Calculated properties

formula; space group; lab value; theory; average volume per atom [Å^3/atom]
trirutile zinc tantalate; -; ZnTa2O6 (Pbcn): volume = 11.32 Å³/atom (diffraction); LDA; 11.1
monoclinic RbBiGeS4; P21/c, monoclinic; volume = 27.41 Å³/atom (153 K, diffraction); AM05; 28.0
tetragonal RbSn2Br5; I4/mcm, tetragonal; -; revPBE+D3; 31.9
rhombohedral perovskite cesium germanium tribromide; -; -; BEEF-vdW; 40.5
zircon-type yttrium chromate(V); -; volume = 13.17 Å³/atom (diffraction); r2SCAN+D4; 13.1
MAX-phase Ti2GaN; -; -; RPBE; 13.4
Na2Zn3(SeO3)4; C2/c; volume = 14.16 Å³/atom (293 K, diffraction); revTPSS; 14.5
orthorhombic CsYZnSe3; Cmcm, orthorhombic; volume = 29.82 Å³/atom (153 K, diffraction); r2SCAN+D4; 30.0
PbCl2-type tin(II) chloride; -; volume = 26.49 Å³/atom (diffraction); optB86b-vdW; 25.9
orthorhombic tantalum nickel sulfide; Cmcm, orthorhombic; -; r²SCAN; 20.7
Tl-2212 (Tl2212); -; volume = 14.52 Å³/atom (diffraction); r2SCAN+D4; 14.7
monoclinic Mn2Al3Si3O11(OH)3; P21/m, monoclinic; volume = 9.33 Å³/atom (diffraction); AM05; 9.1
sylvanite (AgAuTe4); -; volume = 27.76 Å³/atom (diffraction); revPBE+D3; 26.0
gamma-copper iodide; -; volume = 29.08 Å³/atom (diffraction); r2SCAN+D3; 26.7
2H-tin(IV) sulfide; P-3m1, trigonal; -; r2SCAN+rVV10, at 300 K with vibrations; 23.3
hexagonal LuCo3B2; P6/mmm, hexagonal; volume = 10.77 Å³/atom (diffraction); rVV10; 10.8